Simulation summary

1. trigonal InGa$_3$Al$_2$P$_6$ in P3m1: r²SCAN (remark: without LO-TO splitting) highest zone-center phonon frequency 462 cm⁻¹
2. hexagonal Zr$_3$Ti$_3$Al$_2$Si in P$\bar{6}$2m: GGA-PBEsol (remark: without LO-TO splitting) highest zone-center phonon frequency 390 cm⁻¹
3. rhombohedral NiCoO$_2$ in R$\bar{3}$m, +3.6% (0001) biaxial strain: rigid-ion Morse (force field) (remark: without LO-TO splitting) highest zone-center phonon frequency 792 cm⁻¹
4. half-Heusler YNiBi, at p = 8 GPa: GGA-PBEsol (remark: without LO-TO splitting) highest zone-center phonon frequency 213 cm⁻¹
5. trigonal ZnS in P3m1, (10$\bar{1}$0) plane strained biaxially by -1.5%, remaining dimensions unchanged: GGA-PBEsol (remark: without LO-TO splitting) highest zone-center phonon frequency 353 cm⁻¹ [expt.: unstrained ZnS (F-43m): highest zone-centre phonon 277.5 cm⁻¹ (16 K, Raman scattering)]
6. tetragonal SrCuGaN in P4/nmm: PET-MAD-S 1.6 (machine-learned potential) (remark: without LO-TO splitting) highest zone-center phonon frequency 732 cm⁻¹
7. monoclinic CaMgPO$_4$F in C2/c: r²SCAN (remark: without LO-TO splitting) highest zone-center phonon frequency 1067 cm⁻¹
8. orthorhombic ordered Mg$_{0.5}$Cd$_{0.5}$S$_{0.5}$Se$_{0.5}$ in Pmm2, -0.8% (010) biaxial strain: r²SCAN (remark: without LO-TO splitting) highest zone-center phonon frequency 341 cm⁻¹
9. tetragonal AlSc$_3$Ru$_2$ in P4/mmm: GGA-PBEsol (remark: without LO-TO splitting) highest zone-center phonon frequency 329 cm⁻¹
10. hexagonal Mg$_2$Y in P6/mmm: GGA-PBEsol (remark: without LO-TO splitting) highest zone-center phonon frequency 256 cm⁻¹
11. perovskite Sc$_3$AlN: GGA-PBEsol (remark: without LO-TO splitting) highest zone-center phonon frequency 516 cm⁻¹
12. GaAs in P42/mnm: LDA (remark: without LO-TO splitting) highest zone-center phonon frequency 289 cm⁻¹ [expt.: GaAs (F-43m): highest zone-centre phonon 269 cm⁻¹ (far-infrared ellipsometry)]
13. rhombohedral Cs$_2$RbMg$_3$H$_9$ in R$\bar{3}$m, -1% uniaxial strain parallel to [11$\bar{2}$0]: HSE (remark: without LO-TO splitting) highest zone-center phonon frequency 1262 cm⁻¹
14. tetragonal ordered NaBeAs$_{0.25}$P$_{0.75}$ in I4mm, at p = 9 GPa: r2SCAN+D4 (remark: without LO-TO splitting) highest zone-center phonon frequency 643 cm⁻¹
15. rhombohedral Li$_8$SF$_6$ in R$\bar{3}$: GGA-PBEsol (remark: without LO-TO splitting) highest zone-center phonon frequency 572 cm⁻¹
16. trigonal ordered PtS$_{0.6}$SeTe$_{0.4}$ in P3m1, at p = 8 GPa: r2SCAN+D3(BJ) (remark: without LO-TO splitting) highest zone-center phonon frequency 324 cm⁻¹
17. PNO2F6 in C2/m: HSE06+D3 (remark: without LO-TO splitting) highest zone-center phonon frequency 2594 cm⁻¹
18. stannite-type Cu$_2$CdSnSe$_4$: r²SCAN (remark: without LO-TO splitting) highest zone-center phonon frequency 228 cm⁻¹
19. tetragonal CuGaI$_4$ in I$\bar{4}$, at p = 1.5 GPa: GGA-PBEsol (remark: without LO-TO splitting) highest zone-center phonon frequency 216 cm⁻¹
20. orthorhombic Cu$_2$SiS$_3$ in Cmc2$_1$, (001) plane strained biaxially by -3%, remaining dimensions unchanged: GGA-PBEsol (remark: without LO-TO splitting) highest zone-center phonon frequency 581 cm⁻¹
21. Ti2MoRu in P4/mmm: GGA-PBEsol (remark: without LO-TO splitting) highest zone-center phonon frequency 330 cm⁻¹
22. rhombohedral In$_4$NPAs$_2$ in R3m: SevenNet-0 (machine-learned potential) (remark: without LO-TO splitting) highest zone-center phonon frequency 459 cm⁻¹
23. rhombohedral Sn$_3$Si$_4$ in R$\bar{3}$m: r²SCAN (remark: without LO-TO splitting) highest zone-center phonon frequency 456 cm⁻¹
24. cubic Ti$_2$MoPt in Fm$\bar{3}$m: HSE (remark: without LO-TO splitting) highest zone-center phonon frequency 275 cm⁻¹
25. Zr3VO in Pm-3m: PET-OMat-S (machine-learned potential) (remark: without LO-TO splitting) highest zone-center phonon frequency 491 cm⁻¹
26. TaV2S6 in R-3: r2SCAN+rVV10 (remark: doubtful; without LO-TO splitting) highest zone-center phonon frequency 383 cm⁻¹
27. tetragonal MgSc$_2$SiN$_4$ in I$\bar{4}$2m: r2SCAN+D3(BJ) (remark: without LO-TO splitting) highest zone-center phonon frequency 782 cm⁻¹
28. rock-salt ZnO in Fm$\bar{3}$m, -0.5% uniaxial strain parallel to [001]: HSE (remark: without LO-TO splitting) highest zone-center phonon frequency 253 cm⁻¹ [expt.: ZnO (P63mc): highest zone-centre phonon 552 cm⁻¹ (the silent B1 mode, at 10 K, by inelastic neutron scattering, on a single crystal)]
29. orthorhombic SrCa$_2$Zn$_2$ in Cmmm: GGA-PBEsol (remark: without LO-TO splitting) highest zone-center phonon frequency 176 cm⁻¹
30. Pb4ZnSe2Te3 in R3m: r²SCAN (remark: without LO-TO splitting) highest zone-center phonon frequency 147 cm⁻¹
31. L12 Fe$_3$Pt in Pm$\bar{3}$m, +3% (111) biaxial strain: MACE-MPA-0 (machine-learned potential) (remark: without LO-TO splitting) highest zone-center phonon frequency 217 cm⁻¹
32. cubic NaAuTe in F$\bar{4}$3m: GGA-PBEsol (remark: without LO-TO splitting) highest zone-center phonon frequency 186 cm⁻¹